DFT results

* cubic TiF3: PBE largest site-resolved magnetic moment 0.72 Bohr magnetons, μ_0M_s 0.19 T, absolute DOS spin polarization at EF 100 %, magnetic energy difference ΔE = E_other − EFM (lowest-energy other order) 27 meV per magnetic atom
* Fe2SiSe4 in I-42m: r2SCAN largest site-resolved magnetic moment 3.28 Bohr magnetons, μ_0M_s 0.00 T, magnetic energy difference ΔE = E_other − EFM (lowest-energy other order) -86 meV per magnetic atom; vs experiment: Fe2SiSe4 (olivine-type orthorhombic, Pnma): ordered moment 4.04 μB (for Fe, 80 K, powder neutron diffraction)
* RbFeBrCl2 in I4/mcm: r2SCAN largest site-resolved magnetic moment 3.44 Bohr magnetons, μ_0M_s 0.00 T, magnetic energy difference ΔE = E_other − EFM (lowest-energy other order) -94.6 meV per magnetic atom
* Li2Mn2O5 in P-1: r2SCAN largest site-resolved magnetic moment 2.45 Bohr magnetons, μ_0M_s 0.00 T, magnetic energy difference ΔE = E_other − EFM (lowest-energy other order) -6 meV per magnetic atom
* Ba2VO4 in P21/c: r²SCAN+U (remark: the magnetic order is undecided) largest site-resolved magnetic moment 0.69 Bohr magnetons, μ_0M_s 0.00 T, magnetic energy difference ΔE = E_other − EFM (lowest-energy other order) 0.0 meV per magnetic atom
* MnBr3 in R-3c: r²SCAN+U largest site-resolved magnetic moment 4.20 Bohr magnetons, μ_0M_s 0.43 T, absolute DOS spin polarization at EF 100 %, magnetic energy difference ΔE = E_other − EFM (lowest-energy other order) 36 meV per magnetic atom
* CsScBr3 in P6_3/mmc: r²SCAN+rVV10 largest site-resolved magnetic moment 0.28 Bohr magnetons, μ_0M_s 0.00 T, magnetic energy difference ΔE = E_other − EFM (lowest-energy other order) -2.9 meV per magnetic atom
* KRhO3 in Pm-3m: r2SCAN largest site-resolved magnetic moment 1.07 Bohr magnetons, μ_0M_s 0.47 T, absolute DOS spin polarization at EF 61 %, magnetic energy difference ΔE = E_other − EFM (lowest-energy other order) 21 meV per magnetic atom
* KAgF3 in Pnma: r2SCAN largest site-resolved magnetic moment 0.46 Bohr magnetons, μ_0M_s 0.00 T, magnetic energy difference ΔE = E_other − EFM (lowest-energy other order) -31 meV per magnetic atom; vs experiment: ordered moment 0.47 μB (orthorhombic distorted perovskite, for Ag, 2 K, powder neutron diffraction)
* U3N2S in P-3m1: r2SCAN (remark: the magnetic order is undecided) largest site-resolved magnetic moment 1.86 Bohr magnetons, μ_0M_s 0.00 T, absolute DOS spin polarization at EF 0.0 %, magnetic energy difference ΔE = E_other − EFM (lowest-energy other order) -7 meV per magnetic atom
* MnO(OH)2 in Cc: r²SCAN+U largest site-resolved magnetic moment 2.58 Bohr magnetons, μ_0M_s 0.00 T, magnetic energy difference ΔE = E_other − EFM (lowest-energy other order) -4 meV per magnetic atom
* NaCuGe2O6 in Cm: r²SCAN+rVV10 (remark: the magnetic order is undecided) largest site-resolved magnetic moment 1.00 Bohr magnetons, μ_0M_s 0.20 T, magnetic energy difference ΔE = E_other − EFM (lowest-energy other order) -0.1 meV per magnetic atom
* CoAg8O in P4/nmm: r2SCAN largest site-resolved magnetic moment 2.38 Bohr magnetons, μ_0M_s 0.20 T, absolute DOS spin polarization at EF 5 %
* CsCr(SeO4)2 in P-3: r2SCAN largest site-resolved magnetic moment 2.41 Bohr magnetons, μ_0M_s 0.00 T, magnetic energy difference ΔE = E_other − EFM (lowest-energy other order) -1 meV per magnetic atom
* NiTi3S6 in P-31c: r2SCAN largest site-resolved magnetic moment 0.93 Bohr magnetons, μ_0M_s 0.02 T, absolute DOS spin polarization at EF 57 %, magnetic energy difference ΔE = E_other − EFM (lowest-energy other order) 20 meV per magnetic atom
* Cr3MnB4 in Pmm2: PBE largest site-resolved magnetic moment 1.56 Bohr magnetons, μ_0M_s 0.00 T, absolute DOS spin polarization at EF 0.0 %, magnetic energy difference ΔE = E_other − EFM (lowest-energy other order) -4 meV per magnetic atom
* TiOF in P4/mmm: r²SCAN+rVV10 (remark: the magnetic order is undecided) largest site-resolved magnetic moment 0.22 Bohr magnetons, μ_0M_s 0.00 T, absolute DOS spin polarization at EF 0.0 %, magnetic energy difference ΔE = E_other − EFM (lowest-energy other order) -2.5 meV per magnetic atom
* K3CrTe2 in Ibam: r²SCAN+rVV10 largest site-resolved magnetic moment 4.13 Bohr magnetons, μ_0M_s 0.00 T, magnetic energy difference ΔE = E_other − EFM (lowest-energy other order) -131.2 meV per magnetic atom
* CsRuCl6 in R-3m: r²SCAN+rVV10 largest site-resolved magnetic moment 1.76 Bohr magnetons, μ_0M_s 0.00 T, magnetic energy difference ΔE = E_other − EFM (lowest-energy other order) -21 meV per magnetic atom
* GdMg7Rh2 in P2/m: r2SCAN largest site-resolved magnetic moment 7.11 Bohr magnetons, μ_0M_s 0.00 T, absolute DOS spin polarization at EF 0.0 %, magnetic energy difference ΔE = E_other − EFM (lowest-energy other order) -4 meV per magnetic atom
* Sr2EuGa6 in P6/mmm: r2SCAN largest site-resolved magnetic moment 6.86 Bohr magnetons, μ_0M_s 0.36 T, absolute DOS spin polarization at EF 26 %, magnetic energy difference ΔE = E_other − EFM (lowest-energy other order) 8 meV per magnetic atom
* low-temperature Mn4Al11: PBE largest site-resolved magnetic moment 1.15 Bohr magnetons, μ_0M_s 0.00 T, magnetic energy difference ΔE = E_other − EFM (lowest-energy other order) -5 meV per magnetic atom
* Ca2CuO2Br2 in I4/mmm: r²SCAN+rVV10 largest site-resolved magnetic moment 0.50 Bohr magnetons, μ_0M_s 0.00 T, magnetic energy difference ΔE = E_other − EFM (lowest-energy other order) -88 meV per magnetic atom
* RbCrS2 in R-3m: r²SCAN+rVV10 (remark: the magnetic order is undecided) largest site-resolved magnetic moment 2.84 Bohr magnetons, μ_0M_s 0.41 T, magnetic energy difference ΔE = E_other − EFM (lowest-energy other order) 0.0 meV per magnetic atom